Calculated properties

r2SCAN+U run on F5 Fe1 Zn1 (space group P-1) finished: largest atomic magnetic moment = 4.08 Bohr magnetons, magnetisation μ0M = 0.00 T, ferromagnetic stabilization energy relative to the lowest competing magnetic order = -32.5 meV per magnetic atom
r2SCAN+rVV10 run on Au1 Ge2 Rh1 S6 (space group R-3m) (remark: the magnetic order is undecided) finished: largest atomic magnetic moment = 0.32 Bohr magnetons, magnetisation μ0M = 0.05 T, modulus of the electron spin polarization P(EF) = 40 %, ferromagnetic stabilization energy relative to the lowest competing magnetic order = 0.0 meV per magnetic atom
r2SCAN+U run on Co1 Na1 O4 Ta1 (space group P2_1/c) finished: largest atomic magnetic moment = 2.60 Bohr magnetons, magnetisation μ0M = 0.00 T, ferromagnetic stabilization energy relative to the lowest competing magnetic order = -1 meV per magnetic atom
r²SCAN run on Li2MnPd3 (space group R-3m) finished: largest atomic magnetic moment = 4.03 Bohr magnetons, magnetisation μ0M = 0.00 T, modulus of the electron spin polarization P(EF) = 0.00 %, ferromagnetic stabilization energy relative to the lowest competing magnetic order = -125 meV per magnetic atom
r2SCAN+U run on Al1 Fe1 Ga1 In2 N1 O6 (space group P6_3mc) finished: largest atomic magnetic moment = 3.67 Bohr magnetons, magnetisation μ0M = 0.00 T, ferromagnetic stabilization energy relative to the lowest competing magnetic order = -377 meV per magnetic atom
r2SCAN+U run on Fe22 Ni7 O40 (space group P-1) finished: largest atomic magnetic moment = 4.00 Bohr magnetons, magnetisation μ0M = 0.54 T, ferromagnetic stabilization energy relative to the lowest competing magnetic order = -189 meV per magnetic atom
r²SCAN run on Nb1 Ni2 Ti1 (space group P-3m1) finished: largest atomic magnetic moment = 0.65 Bohr magnetons, magnetisation μ0M = 0.08 T, modulus of the electron spin polarization P(EF) = 5 %
r²SCAN run on Mn7 N2 Ti5 (space group I-4m2) (remark: the magnetic order is undecided) finished: largest atomic magnetic moment = 3.02 Bohr magnetons, magnetisation μ0M = 0.00 T, modulus of the electron spin polarization P(EF) = 0.00 %
r²SCAN run on Co1 N5 Ti2 W1 (space group Cm) finished: largest atomic magnetic moment = 1.90 Bohr magnetons, magnetisation μ0M = 0.00 T, ferromagnetic stabilization energy relative to the lowest competing magnetic order = -22 meV per magnetic atom
r2SCAN+U run on Cl3 Cu1 K1 (space group Pnma) finished: largest atomic magnetic moment = 0.52 Bohr magnetons, magnetisation μ0M = 0.00 T, ferromagnetic stabilization energy relative to the lowest competing magnetic order = -105 meV per magnetic atom
r²SCAN run on Ti2TcO6 (space group Pnnm) finished: largest atomic magnetic moment = 1.60 Bohr magnetons, magnetisation μ0M = 0.00 T, ferromagnetic stabilization energy relative to the lowest competing magnetic order = -96 meV per magnetic atom
r²SCAN run on Ti15MnC13 (space group R3m) finished: largest atomic magnetic moment = 3.09 Bohr magnetons, magnetisation μ0M = 0.00 T, modulus of the electron spin polarization P(EF) = 0.00 %, ferromagnetic stabilization energy relative to the lowest competing magnetic order = -8.5 meV per magnetic atom
r²SCAN run on Al8 Fe4 Nb1 (space group I4/mmm) (remark: the magnetic order is undecided) finished: largest atomic magnetic moment = 1.87 Bohr magnetons, magnetisation μ0M = 0.42 T, modulus of the electron spin polarization P(EF) = 9 %, ferromagnetic stabilization energy relative to the lowest competing magnetic order = 5.4 meV per magnetic atom
r2SCAN+U run on BaNi2TiO6 (space group Cm) finished: largest atomic magnetic moment = 1.69 Bohr magnetons, magnetisation μ0M = 0.05 T, modulus of the electron spin polarization P(EF) = 100 %, ferromagnetic stabilization energy relative to the lowest competing magnetic order = -41 meV per magnetic atom
r2SCAN+U run on Br1 Co1 I1 (space group Cc) finished: largest atomic magnetic moment = 2.57 Bohr magnetons, magnetisation μ0M = 0.00 T, ferromagnetic stabilization energy relative to the lowest competing magnetic order = -27 meV per magnetic atom
r2SCAN+rVV10 run on Fe8 Ge1 (space group R-3) finished: largest atomic magnetic moment = 2.76 Bohr magnetons, magnetisation μ0M = 2.26 T, modulus of the electron spin polarization P(EF) = 17 %, ferromagnetic stabilization energy relative to the lowest competing magnetic order = 249 meV per magnetic atom
r²SCAN run on Dy2 Mn3 Si1 (space group R-3m) (remark: 4f moments left out) finished: largest atomic magnetic moment = 3.70 Bohr magnetons, magnetisation μ0M = 0.00 T, modulus of the electron spin polarization P(EF) = 0.00 %, ferromagnetic stabilization energy relative to the lowest competing magnetic order = -109 meV per magnetic atom
r2SCAN+U run on Hf1 O5 V2 (space group Cc) finished: largest atomic magnetic moment = 1.51 Bohr magnetons, magnetisation μ0M = 0.00 T, ferromagnetic stabilization energy relative to the lowest competing magnetic order = -3 meV per magnetic atom
r2SCAN+U run on Mg1 O10 Ti5 (space group P2_1) finished: largest atomic magnetic moment = 0.63 Bohr magnetons, magnetisation μ0M = 0.00 T
r2SCAN+rVV10 run on P1 Sb1 V1 (space group P2/m) (remark: the magnetic order is undecided) finished: largest atomic magnetic moment = 1.24 Bohr magnetons, magnetisation μ0M = 0.00 T, modulus of the electron spin polarization P(EF) = 0.00 %
r²SCAN run on Mn1 N5 Y4 (space group Pmmm) finished: largest atomic magnetic moment = 2.47 Bohr magnetons, magnetisation μ0M = 0.03 T, modulus of the electron spin polarization P(EF) = 46 %, ferromagnetic stabilization energy relative to the lowest competing magnetic order = -116 meV per magnetic atom
r²SCAN run on C1 Sr1 Ti1 (space group P4/nmm) (remark: the magnetic order is undecided) finished: largest atomic magnetic moment = 0.06 Bohr magnetons, magnetisation μ0M = 0.02 T, modulus of the electron spin polarization P(EF) = 15 %
r2SCAN+rVV10 run on Bi2MnTe4 (space group R-3m) finished: largest atomic magnetic moment = 4.47 Bohr magnetons, magnetisation μ0M = 0.00 T, ferromagnetic stabilization energy relative to the lowest competing magnetic order = -2 meV per magnetic atom; vs experiment: ordered moment = 4.04 μB (for Mn, 10 K, neutron powder diffraction)
r²SCAN run on C2 Cu1 Ni2 (space group P-3m1) (remark: the magnetic order is undecided) finished: largest atomic magnetic moment = 0.82 Bohr magnetons, magnetisation μ0M = 0.31 T, modulus of the electron spin polarization P(EF) = 65 %, ferromagnetic stabilization energy relative to the lowest competing magnetic order = 0.0 meV per magnetic atom